Simulation summary

| Formula | Symmetry | Case | Method | Volume [A^3/atom] | expt. |
|---|---|---|---|---|---|
| γ-TaNO | - | - | r2SCAN meta-GGA | 13.4 | volume 13.51 Å³/atom (diffraction) |
| aluminum gallium nitride AlGa3N4 | Amm2 | - | HSE06 hybrid DFT | 11.6 | - |
| BaAg2Se2 | P-3m1 | - | PET-OMAD-S (machine-learned potential) | 25.5 | - |
| LiIrBi2O6 | R3 | -3.6% biaxial strain in the (11-20) plane | r2SCAN meta-GGA | 12.1 | - |
| TiMn2S6 | P-3m1 | - | r2SCAN+rVV10 | 18.6 | - |
| W-Mo compound W2Mo | Fmmm | - | SOGGA | 15.5 | - |
| Hf2ZnGa5 | Cmmm | - | GGA-PBEsol | 16.5 | - |
| L12 AlPt3 | - | +0.8% biaxial strain in the (110) plane | GGA-PBEsol | 14.7 | - |
| Zn7Sb | P-6m2 | - | r2SCAN meta-GGA | 17.0 | - |
| SiSe2 | I-42d | at 6 GPa | HSE06 hybrid DFT | 22.1 | SiSe2 (Ibam) at ambient pressure: volume 28.28 Å³/atom (diffraction) |
| gold indium tin antimonide Au2In2SnSb | R3m | - | SG4 | 24.1 | - |
| tantalum nickel silicide TaNiSi | C2/m | - | SevenNet-0 (machine-learned potential) | 13.7 | - |
| calcium aluminum gallium oxide CaAlGa3O7 | P1 | - | HSE06 hybrid DFT | 13.3 | - |
| Al3Ga2PN4 | R3m | - | GGA-PBEsol | 12.4 | - |
| ZrInZn2 | P4/mmm | - | GGA-PBEsol | 17.7 | - |
| CaF2-type Al2Pt | - | -1.2% uniaxial strain along [001] | PET-OMAD-S (machine-learned potential) | 17.0 | unstrained Al2Pt (Fm-3m): volume 17.20 Å³/atom (diffraction) |